rhombohedral SnSi4C3Ge2 (space group #160), at 8 GPa
functional: WC
volume per atom: 14.6 Å³/atom

orthorhombic PTaF8 (space group #65)
functional: PBE+D3(BJ)
remark: doubtful
reciprocal of the direction-averaged inverse hole effective mass: 1.728 m₀

w-BN (space group #186), +1% biaxial strain in the (10-10) plane
functional: PBE
c-axis length: 4.267 Å
density: 3.391 g/cc
mean nearest-neighbour distance: 1.567 Å
shortest N–neighbor distance in the first coordination shell: 1.567 Å
largest N–ligand distance in the first coordination shell: 1.599 Å
out-of-plane strain normal to (10-10): -0.198 %
experimental value: unstrained BN (wurtzite (B4), P63mc): a = 2.55, c = 4.215 Å (X-ray powder diffraction); unstrained BN (wurtzite, P63mc): density = 3.48 g/cm³ (300 K)

tetragonal SrSc2PbO6 (strontium scandium lead oxide) (space group #123)
functional: PBEsol
volume per atom: 13.7 Å³/atom

orthorhombic Co3C (cobalt carbide) (space group #62), -3.6% uniaxial strain along [100]
functional: PBEsol
largest C–ligand distance in the first coordination shell: 1.962 Å
avg. transverse strain εT: 1.275 %

cubic Pr3InN (praseodymium indium nitride) (space group #221), +1.6% biaxial strain in the (001) plane, other dimensions held
functional: PBEsol
mean nearest-neighbour distance: 2.647 Å
shortest Pr–neighbor distance in the first coordination shell: 2.425 Å
largest Pr–ligand distance in the first coordination shell: 2.464 Å

rhombohedral Ca2MgZn3O6 (calcium magnesium zinc oxide) (space group #146)
functional: PBE
remark: doubtful
reciprocal of the direction-averaged inverse hole effective mass: 0.901 m₀

gamma-MoC (space group #187), -1% uniaxial strain along [0001]
functional: PBE
wavenumber of the lowest-lying optical phonon at the Brillouin zone centre (negative if imaginary): 536.8 cm⁻¹

trigonal Mo-Cr compound Mo2Cr (space group #164)
functional: WC+SOC
N(E) within ~0.2 eV of EF: 0.997 states/eV per atom

zinc-blende SiGe (space group #216)
functional: PBE
volume per atom: 22.0 Å³/atom

rhombohedral MgZnSe2 (magnesium zinc selenide) (space group #166)
functional: LDA
remark: doubtful: the gap is so narrow that the bands may be inverted
reciprocal of the direction-averaged inverse hole effective mass: 0.547 m₀

monoclinic GaAl2P3 (gallium aluminum phosphide) (space group #9)
functional: PBEsol
calculated bandgap: 1.46 eV

rhombohedral Ba3WO6 (barium tungsten oxide) (space group #148), +0.8% biaxial strain in the (0001) plane
functional: BLYP
calculated bandgap: 3.09 eV

rock-salt ZnO (space group Fm-3m)
functional: GW (G0W0@PBE)
calculated bandgap: 2.19 eV
experimental value: ZnO (phase not stated): band gap = 3.37 eV (intrinsic ZnO)

hexagonal Co-Zn compound CoZn (space group #191), spins alternating (0001) planes
functional: PBEsol
remark: doubtful: it includes the strain energy of another functional's geometry
ΔE vs. the FM-initialized calculation: 2.31 meV per Co atom

trigonal BaCa2F6 (barium calcium fluoride) (space group #164), P-3m1 order with 17% unlike pairs
functional: PBEsol
formation enthalpy: -3.89 eV/atom

tetragonal Sr2Cu3O4Br2 (space group #139)
functional: PW91
remark: doubtful
formation enthalpy: -1.62 eV/atom

orthorhombic Hf3ZrN4 (hafnium zirconium nitride) (space group #65)
functional: PW91
remark: doubtful: it includes the strain energy of another functional's geometry
formation enthalpy: -1.80 eV/atom

rhombohedral ZrTa4C5 (zirconium tantalum carbide) (space group #166), at 5 GPa
functional: PBE
N(E) within ~0.2 eV of EF: 0.277 states/eV per atom

orthorhombic Cd2SSe (space group #26), Pmc21 order with 67% unlike pairs
functional: PET-MAD-S 1.6 (machine-learned potential)
volume per atom: 27.0 Å³/atom

monoclinic ZrSnSe4 (zirconium tin selenide) (space group #10), +3% biaxial strain in the (100) plane, other dimensions held
functional: LDA
remark: doubtful: the k-mesh, or the interpolation on it, may be too coarse
N(E) within ~0.2 eV of EF: 0.267 states/eV per atom

tetragonal Fe (space group #139), -0.5% biaxial strain in the (001) plane
functional: PBEsol
volume per atom: 10.1 Å³/atom
experimental value: unstrained Fe (Im-3m): volume = 11.64 Å³/atom (10 K, diffraction)

monoclinic Mo4Se7Te (space group #8)
functional: r2SCAN+D3(BJ)
volume per atom: 21.1 Å³/atom

orthorhombic InGa2N2As (space group #44)
functional: PET-MAD-S 1.6 (machine-learned potential)
formation enthalpy: -0.22 eV/atom